Computed values

According to LDA, SrLaPt2P2 in P-3m1 has a cell volume per atom of 20.6 A^3/atom.
According to r2SCAN, BaPt4Cd in F-43m (+2% biaxial strain in the (001) plane) has a volumetric mass density of 14.33 g/cm³, an avg. NN distance r_NN of 2.869 Å, a minimum first-shell coordination distance d_min of Ba of 3.198 Å, a maximum first-shell bond length around barium of 3.386 Å and an ε_zz (z normal to the (001) plane) of -2.307 %.
According to LDA, CaZnSi in I41md has a formation energy per atom of -0.43 eV per atom.
At the HISS level, Hf3Fe2Ni in P4/mmm shows a density of states within about 0.4 eV of the Fermi energy of 0.396 states/eV per atom.
According to r2SCAN, chalcopyrite CuBSe2 in I-42d (remark: without LO-TO splitting) has a highest Γ-point phonon frequency of 580 cm^-1.
According to PBEsol, Rh3Co2 in I4/mmm has a net magnetization of 0.70 μB/atom.
At the HSE06 level, Li3PSe4 in P-43m shows a cell volume per atom of 31.1 A^3/atom.
At the r2SCAN level, LaRu2Zn2C in P4/mmm shows an a-axis length of 4.109 Å, a cell length c of 5.615 Å, a volumetric mass density of 8.473 g/cm³ and an avg. NN distance r_NN of 2.335 Å.
At the r2SCAN level, YZrF6 in Fm-3m shows a volumetric mass density of 3.104 g/cm³, an avg. NN distance r_NN of 2.109 Å, an a-axis length of 8.570 Å and a mean Y-site bond distance (CN = 6) of 2.187 Å.
Experimentally, SiO2 (P42/mnm) has an optical gap of 8.75 eV (single crystal, 290 K, optical absorption threshold). According to LDA, orthorhombic tridymite (silica) in C222_1 has a calculated direct band gap of 6.096 eV.
According to mBEEF, Ni9GaGe2 in P-3m1 has a density of states within about 0.4 eV of the Fermi energy of 0.545 states/eV per atom, a spin polarisation of the electronic states near the Fermi level of -36.89 % and a maximum local spin moment of 0.227 μ_B.
According to r²SCAN+SOC, BaCdCu2P2 in P-3m1 has a density of states within about 0.2 eV of the Fermi energy of 0.109 states/eV per atom.
According to LDA, Ba3PtO4 in I4/mmm has a cell volume per atom of 17.1 A^3/atom.
According to PBEsol, Tl2MoO2S2 in C2/c has a lowest zone-center optical phonon frequency (negative if imaginary) of 20.35 cm^-1, an orientationally averaged electronic relative permittivity ε_r,∞ of 5.695 and a direction-averaged n(0) of 2.386.
At the DD-RSH-CAM level, boron triiodide (BI3) in P6_3/m shows a calculated bandgap of 5.17 eV.
At the r2SCAN level, CdBe2S2Se in Imm2 (+0.8% uniaxial strain along [100]) shows a calculated bandgap of 2.24 eV.
According to PBEsol, KRbGa2Te4 in I422 (remark: doubtful) has an ε(0) of 11.4.
At the PBEsol level, ordered Cs0.2K0.8H in C2/m (-0.5% biaxial strain in the (001) plane) shows a calculated direct band gap of 2.775 eV.
According to EAM (force field), Pt7Pd in Fm-3m has a cell volume per atom of 15.0 A^3/atom.
At the PET-OMAD-S (machine-learned potential) level, AuIn2Ga in R3m (remark: without LO-TO splitting) shows a highest Γ-point phonon frequency of 135 cm^-1.
At the PBEsol level, NaIn3As2Te2 in P-4m2 shows a cell volume per atom of 32.6 A^3/atom.
According to HISS, Ti2PdAl3 in R-3m has a cell volume per atom of 15.7 A^3/atom.
At the PET-OMAD-S (machine-learned potential) level, Ti4Pt4In2BiSb in I-4 shows a cell volume per atom of 19.8 A^3/atom.
At the HSE06 level, SnSi2Ge2 in Cm (at 1.5 GPa) (remark: without LO-TO splitting) shows a highest Γ-point phonon frequency of 418 cm^-1.
According to MACE-MPA-0 (machine-learned potential), AlB2 in P6/mmm (-1% uniaxial strain along [0001]) has an energy relative to the unstrained structure of 0.757 meV per atom and a longitudinal stress in uniaxial tension (+) or compression (−) of -2.937 GPa.
According to r2SCAN, Ca2Cu2AsSb in P-6m2 (-2.4% biaxial strain in the (10-10) plane) has a lowest zone-center optical phonon frequency (negative if imaginary) of 57.30 cm^-1.
At the revM06 level, MgHgS2 in P-4m2 (-3% uniaxial strain along [100], other dimensions held) shows a calculated direct band gap of 3.600 eV, an energy relative to the unstrained structure of 6.740 meV per atom and a longitudinal stress in uniaxial tension (+) or compression (−) of -2.813 GPa.
According to r2SCAN, Pb2Fe2OS2F2 in I4/mmm (-3% biaxial strain in the (001) plane) (remark: doubtful: the run may have ended in a false, metastable or unconverged electronic or spin state) has a calculated bandgap of 0.00 eV.
At the r2SCAN level, Zn2HgAsI3 in Pm (+2.4% biaxial strain in the (010) plane, other dimensions held) shows a calculated direct band gap of 1.197 eV.
According to PBEsol, Sc2N in R-3m has a compression modulus of 103 GPa.
At the PBEsol level, hafnium diselenide (HfSe2) in P2_1/c shows a cell volume per atom of 22.3 A^3/atom.
According to r2SCAN, Mg3CdS4 in R-3m (on the lattice of Mg3ZnS4) has an avg. NN distance r_NN of 2.572 Å and a mean Cd-site bond distance (CN = 6) of 2.655 Å.